Calculated properties

r2SCAN+rVV10 predicts that YTaF8 [#4] has a formation energy of -3.87 eV per atom.

r2SCAN+U+rVV10 gives NaFeBr4 [#19] a largest atomic moment of 3.89 μB, a magnetisation of 0.00 T and a lead of parallel spins over the best other order of -8 meV per magnetic atom.

r²SCAN gives Nb7Ge [P4/mmm] (no spin) a density of 8.52 g/cm³, a cohesive energy of 6.27 eV/atom and a states at Fermi level of 0.794 per eV per atom.

r2SCAN+rVV10 gives CdTeO3 [#62] a formation energy of -1.28 eV per atom. Measurements on CdTeO3 (phase not stated) find a formation enthalpy of -1.338 eV/atom (crystalline).

r²SCAN predicts that VCo2Ni6Si2 [#71] has a density of 7.88 g/cm³, a cohesive energy of 4.94 eV/atom and a states at Fermi level of 0.554 per eV per atom.

r²SCAN gives the (11-20) surface of NaZnAsO4 [P63] a surface energy of 0.78 J/m².

PBEsol gives the (001) face of LaCo9Si4 [#140] a work function of 3.52 eV.

r2SCAN+U gives Cu3NiO4 [P-1] a formation energy of -0.87 eV per atom.

r²SCAN predicts that SrThN2 [#166] has a net magnetic moment of 0.00 μB per atom.

r2SCAN+rVV10 predicts that K2NiN2H2 [C2/m] has a net magnetic moment of 0.00 μB per atom.

r²SCAN gives Rb3YNb2O8 [#164] a formation energy of -2.84 eV per atom.

r2SCAN+U predicts that Fe2In3VO9 [#186] has a net magnetic moment of 0.00 μB per atom.

PBEsol+DMFT at 600 K gives FeO [#15] (double counting: following, bands: pbesol, kelvin: 600) a share of one kind of magnetic ion in the states at the poorer edge of the gap by DMFT of 0.00 %.

r²SCAN gives Zr3Ti2Mn3 [#160] a volume of 18.1 Å³ per atom.

r2SCAN+U gives HfVO4 [C2/m] a shear modulus of 53 GPa and a Young's modulus of 143 GPa.

r2SCAN+rVV10 predicts that Cu3Cr2F17 [#12] has a shear modulus of 30 GPa and a Young's modulus of 74 GPa.

r2SCAN+rVV10 predicts that Zr2AlSb2 [#25] (no spin) has a density of 6.80 g/cm³, a cohesive energy of 4.93 eV/atom and a states at Fermi level of 0.439 per eV per atom.

r2SCAN+U+rVV10 predicts that V2MoO7 [#14] has a computed least direct gap of 0.63 eV.

r²SCAN predicts that LiCuMn3Te4 [#33] has a shear modulus of 17 GPa and a Young's modulus of 44 GPa.

the learned potential PET-MAD, at its own relaxed structure and not DFT's predicts that Pt3P2 [Cm] has a volume in a learned potential, at its own relaxed structure of 17.49 Å³ per atom, a formation energy in a learned potential, at its own relaxed structures of -0.398 eV per atom and an energy above rivals in a learned potential, at its own relaxed structures of 143 meV per atom.

r²SCAN predicts that Ba2GaSe3 [#64] has a volume of 33.6 Å³ per atom.

r²SCAN gives Fe2Ni2Ir [P4/nmm] a density of 11.60 g/cm³, an energy above competing phases of 91 meV/atom, a cohesive energy of 5.22 eV/atom and a states at Fermi level of 0.62 per eV per atom.

r2SCAN+rVV10 gives CdIn2GeAs4 [I-42m] a computed least direct gap of 0.14 eV.

HSE06 predicts that LiCuS [#216] has a computed least direct gap of 2.35 eV.

r2SCAN+rVV10 predicts that RbAgMoS4 [#82] has a shear modulus of 10 GPa and a Young's modulus of 26 GPa.

r2SCAN+rVV10 gives Al2Si2O5(OH)4 [#9] a volume of 9.5 Å³ per atom. As measured, it has a volume of 9.68 Å³/atom (diffraction).

r²SCAN gives Cs4PtAu2 [I-42d] a density of 6.34 g/cm³, an energy above competing phases of 38 meV/atom and a cohesive energy of 2.42 eV/atom.

r²SCAN predicts that MgTi(BO3)2 [#148] has a bulk modulus of 158 GPa.

r2SCAN+rVV10 predicts that PtSnF7 [#15] has a formation energy of -2.04 eV per atom.

HSE06 predicts that Bi2FeMoO7 [#9] has a mean altermagnetic splitting in HSE06 of 0.192 eV.

r²SCAN predicts that Ag7Zn7Fe3GaO3F27 [#143] has a shear modulus of 25 GPa and a Young's modulus of 70 GPa.

r2SCAN+rVV10 gives the (01-12) surface of RbLiHfTeO6 [R3] (remark: may be polar) a surface energy of 1.18 J/m².